Calculated properties

Crystal  Space group  Functional  Result  observed
TmTlS2  R-3m, #166  r2SCAN+rVV10 shifted to the HSE06 gap  refractive index extrapolated to infinite wavelength 2.60; electronic contribution to the dielectric constant 6.75; index of refraction n for 589 nm light 2.78; Δn (long-wavelength limit) 0.100; birefringence value (Δn) at λ = 589 nm 0.125; absorption threshold for vertical transitions at α = 1 μm⁻¹ 3.29 eV  -
PuYSr2O6  P21/c, #14  r2SCAN shifted to the HSE06 gap  refractive index extrapolated to infinite wavelength 1.97; electronic contribution to the dielectric constant 3.86; index of refraction n for 589 nm light 2.01; Δn (long-wavelength limit) 0.015; birefringence value (Δn) at λ = 589 nm 0.017; Abbe number 32  -
Bi2ScCs3  Ibam, #72  r2SCAN+rVV10 shifted to the HSE06 gap  refractive index extrapolated to infinite wavelength 2.63; electronic contribution to the dielectric constant 6.94; index of refraction n for 589 nm light 3.52; Δn (long-wavelength limit) 0.204; birefringence value (Δn) at λ = 589 nm 0.543; absorption threshold for vertical transitions at α = 1 μm⁻¹ 1.44 eV  -
WCrO4  Pc, #7  r2SCAN+U shifted to the HSE06 gap  refractive index extrapolated to infinite wavelength 2.80; electronic contribution to the dielectric constant 7.82; index of refraction n for 589 nm light 2.51; Δn (long-wavelength limit) 0.089; birefringence value (Δn) at λ = 589 nm 0.459; absorption threshold for vertical transitions at α = 1 μm⁻¹ 1.04 eV  -
Hg3(SO4)2(OH)2·H2O  C2/c, #15  r2SCAN+rVV10 shifted to the HSE06 gap  refractive index extrapolated to infinite wavelength 1.81; electronic contribution to the dielectric constant 3.27; index of refraction n for 589 nm light 1.84; Δn (long-wavelength limit) 0.102; birefringence value (Δn) at λ = 589 nm 0.113; Abbe number 42  -
SrLaAgSe3  Cmcm  r2SCAN+rVV10 shifted to the HSE06 gap  refractive index extrapolated to infinite wavelength 2.56; electronic contribution to the dielectric constant 6.53; index of refraction n for 589 nm light 2.77; Δn (long-wavelength limit) 0.037; birefringence value (Δn) at λ = 589 nm 0.044; absorption threshold for vertical transitions at α = 1 μm⁻¹ 2.74 eV  -
AlFeSr2O5  Cmc21, #36  r2SCAN+U shifted to the HSE06 gap  refractive index extrapolated to infinite wavelength 1.90; electronic contribution to the dielectric constant 3.60; index of refraction n for 589 nm light 1.94; Δn (long-wavelength limit) 0.084; birefringence value (Δn) at λ = 589 nm 0.101; Abbe number 25  -
CaTlSbI6  P312, #149  r2SCAN shifted to the HSE06 gap+SOC  refractive index extrapolated to infinite wavelength 2.39; electronic contribution to the dielectric constant 5.69; index of refraction n for 589 nm light 2.72; Δn (long-wavelength limit) 0.002; birefringence value (Δn) at λ = 589 nm 0.004; absorption threshold for vertical transitions at α = 1 μm⁻¹ 2.44 eV  -
Cs2ZrGe3O9  P63/m  r2SCAN shifted to the HSE06 gap  refractive index extrapolated to infinite wavelength 1.73; electronic contribution to the dielectric constant 2.99; index of refraction n for 589 nm light 1.75; Δn (long-wavelength limit) 0.045; birefringence value (Δn) at λ = 589 nm 0.048; Abbe number 49  -
ZnLi2At4  I-42m, #121  r2SCAN shifted to the HSE06 gap+SOC  refractive index extrapolated to infinite wavelength 2.14; electronic contribution to the dielectric constant 4.56; index of refraction n for 589 nm light 2.30; Δn (long-wavelength limit) 0.011; birefringence value (Δn) at λ = 589 nm 0.008; absorption threshold for vertical transitions at α = 1 μm⁻¹ 2.43 eV  -
AlEuH5  P212121, #19  r2SCAN shifted to the HSE06 gap  refractive index extrapolated to infinite wavelength 2.23; electronic contribution to the dielectric constant 4.97; index of refraction n for 589 nm light 2.46; Δn (long-wavelength limit) 0.003; birefringence value (Δn) at λ = 589 nm 0.081; absorption threshold for vertical transitions at α = 1 μm⁻¹ 2.33 eV  -
C6H7N3OS  P-1, #2  r2SCAN+rVV10 shifted to the HSE06 gap  refractive index extrapolated to infinite wavelength 1.96; electronic contribution to the dielectric constant 3.84; index of refraction n for 589 nm light 2.07; Δn (long-wavelength limit) 0.560; birefringence value (Δn) at λ = 589 nm 0.675; Abbe number 9.2  -
C10H15NO2  P-1, #2  r2SCAN+rVV10 shifted to the HSE06 gap  refractive index extrapolated to infinite wavelength 1.70; electronic contribution to the dielectric constant 2.89; index of refraction n for 589 nm light 1.75; Δn (long-wavelength limit) 0.268; birefringence value (Δn) at λ = 589 nm 0.347; Abbe number 17  -
alpha-nitrogen  Pa-3, #205  r2SCAN+rVV10 shifted to the HSE06 gap  refractive index extrapolated to infinite wavelength 1.35; electronic contribution to the dielectric constant 1.82; index of refraction n for 589 nm light 1.36; Abbe number 81; absorption threshold for vertical transitions at α = 1 μm⁻¹ 9.97 eV; calculated absorption onset relative to the band gap 0.33 eV  electronic permittivity = 1.51 (11 K, THz pulsed spectroscopy and FTIR); N2 (Pa-3): refractive index = 1.252 (film, at 670 nm, 19 K, two-angle laser interferometry)
ThU4O10  C2  r2SCAN+U shifted to the HSE06 gap  refractive index extrapolated to infinite wavelength 2.21; electronic contribution to the dielectric constant 4.86; index of refraction n for 589 nm light 2.31; Δn (long-wavelength limit) 0.037; birefringence value (Δn) at λ = 589 nm 0.054; absorption threshold for vertical transitions at α = 1 μm⁻¹ 2.71 eV  -
CuNa2CsCl4  Cmcm, #63  r2SCAN+rVV10 shifted to the HSE06 gap  refractive index extrapolated to infinite wavelength 1.67; electronic contribution to the dielectric constant 2.80; index of refraction n for 589 nm light 1.69; Δn (long-wavelength limit) 0.021; birefringence value (Δn) at λ = 589 nm 0.026; Abbe number 43  -
C11H20Cl3GaN2  P-1, #2  r2SCAN+rVV10 shifted to the HSE06 gap  refractive index extrapolated to infinite wavelength 1.66; electronic contribution to the dielectric constant 2.76; index of refraction n for 589 nm light 1.69; Δn (long-wavelength limit) 0.103; birefringence value (Δn) at λ = 589 nm 0.112; Abbe number 41  -
AcNaFr2Br6  Fm-3m, #225  r2SCAN+rVV10 shifted to the HSE06 gap  refractive index extrapolated to infinite wavelength 1.74; electronic contribution to the dielectric constant 3.04; index of refraction n for 589 nm light 1.78; Abbe number 34; absorption threshold for vertical transitions at α = 1 μm⁻¹ 5.54 eV; calculated absorption onset relative to the band gap 0.26 eV  -
Bi2MgCaSr  Cmc21, #36  r2SCAN shifted to the HSE06 gap+SOC  refractive index extrapolated to infinite wavelength 3.48; electronic contribution to the dielectric constant 12.1; index of refraction n for 589 nm light 4.18; Δn (long-wavelength limit) 0.038; birefringence value (Δn) at λ = 589 nm 0.289; absorption threshold for vertical transitions at α = 1 μm⁻¹ 0.70 eV  -
CrIn2SbO8  Cmmm, #65  r2SCAN+U shifted to the HSE06 gap  refractive index extrapolated to infinite wavelength 2.44; electronic contribution to the dielectric constant 5.95; index of refraction n for 589 nm light 3.07; Δn (long-wavelength limit) 0.498; birefringence value (Δn) at λ = 589 nm 1.042; absorption threshold for vertical transitions at α = 1 μm⁻¹ 2.15 eV  -
chalcopyrite magnesium germanium arsenide  -  r2SCAN shifted to the HSE06 gap  refractive index extrapolated to infinite wavelength 3.13; electronic contribution to the dielectric constant 9.77; index of refraction n for 589 nm light 3.90; Δn (long-wavelength limit) 0.071; birefringence value (Δn) at λ = 589 nm 0.185; absorption threshold for vertical transitions at α = 1 μm⁻¹ 1.71 eV  -
PaLaBa2O6  P21/c, #14  r2SCAN shifted to the HSE06 gap  refractive index extrapolated to infinite wavelength 1.93; electronic contribution to the dielectric constant 3.73; index of refraction n for 589 nm light 1.96; Δn (long-wavelength limit) 0.018; birefringence value (Δn) at λ = 589 nm 0.019; Abbe number 44  -
cadmium iodide  P-3m1, #164  r2SCAN+rVV10 shifted to the HSE06 gap  refractive index extrapolated to infinite wavelength 2.23; electronic contribution to the dielectric constant 4.99; index of refraction n for 589 nm light 2.34; Δn (long-wavelength limit) 0.028; birefringence value (Δn) at λ = 589 nm 0.028; Abbe number 16  CdI2 (phase not stated): refractive index = 2.7 (at 600 nm), electronic permittivity = 4.3 (along c, infrared reflectivity), size of the birefringence = 0.2 (single crystal, at 650 nm, approximate, uniaxial negative)
Rb2Al2P2S9  Pmn21  r2SCAN+rVV10 shifted to the HSE06 gap  refractive index extrapolated to infinite wavelength 2.04; electronic contribution to the dielectric constant 4.16; index of refraction n for 589 nm light 2.11; Δn (long-wavelength limit) 0.042; birefringence value (Δn) at λ = 589 nm 0.053; Abbe number 20  -
NaSrB5O9  P21/c  r2SCAN shifted to the HSE06 gap  refractive index extrapolated to infinite wavelength 1.58; electronic contribution to the dielectric constant 2.48; index of refraction n for 589 nm light 1.59; Δn (long-wavelength limit) 0.045; birefringence value (Δn) at λ = 589 nm 0.046; Abbe number 81  -
TmDyNa2S4  P2/m, #10  r2SCAN shifted to the HSE06 gap  refractive index extrapolated to infinite wavelength 2.21; electronic contribution to the dielectric constant 4.90; index of refraction n for 589 nm light 2.31; Δn (long-wavelength limit) 0.113; birefringence value (Δn) at λ = 589 nm 0.140; Abbe number 16  -
MgBiF5  C2/c, #15  r2SCAN shifted to the HSE06 gap+SOC  refractive index extrapolated to infinite wavelength 1.60; electronic contribution to the dielectric constant 2.56; index of refraction n for 589 nm light 1.62; Δn (long-wavelength limit) 0.008; birefringence value (Δn) at λ = 589 nm 0.009; Abbe number 37  -
SmPbRbBr6  P-31c, #163  r2SCAN+rVV10 shifted to the HSE06 gap  refractive index extrapolated to infinite wavelength 1.86; electronic contribution to the dielectric constant 3.45; index of refraction n for 589 nm light 1.91; Δn (long-wavelength limit) 0.040; birefringence value (Δn) at λ = 589 nm 0.048; Abbe number 21  -
Ag8SiTe6  Pmn21, #31  r2SCAN+rVV10 shifted to the HSE06 gap  refractive index extrapolated to infinite wavelength 3.20; electronic contribution to the dielectric constant 10.2; index of refraction n for 589 nm light 3.76; Δn (long-wavelength limit) 0.084; birefringence value (Δn) at λ = 589 nm 0.121; absorption threshold for vertical transitions at α = 1 μm⁻¹ 1.27 eV  -
Na9LaSi4S12  C2  r2SCAN shifted to the HSE06 gap  refractive index extrapolated to infinite wavelength 2.07; electronic contribution to the dielectric constant 4.29; index of refraction n for 589 nm light 2.15; Δn (long-wavelength limit) 0.089; birefringence value (Δn) at λ = 589 nm 0.101; Abbe number 19  -
C4H14Cl4CuN2  P21/c, #14  r2SCAN+rVV10 shifted to the HSE06 gap  refractive index extrapolated to infinite wavelength 1.74; electronic contribution to the dielectric constant 3.04; index of refraction n for 589 nm light 1.79; Δn (long-wavelength limit) 0.021; birefringence value (Δn) at λ = 589 nm 0.040; Abbe number 15  -
Fe2KRbCl8  C2/m, #12  r2SCAN+U+rVV10 shifted to the HSE06 gap  refractive index extrapolated to infinite wavelength 1.69; electronic contribution to the dielectric constant 2.86; index of refraction n for 589 nm light 1.74; Δn (long-wavelength limit) 0.038; birefringence value (Δn) at λ = 589 nm 0.045; Abbe number 16  -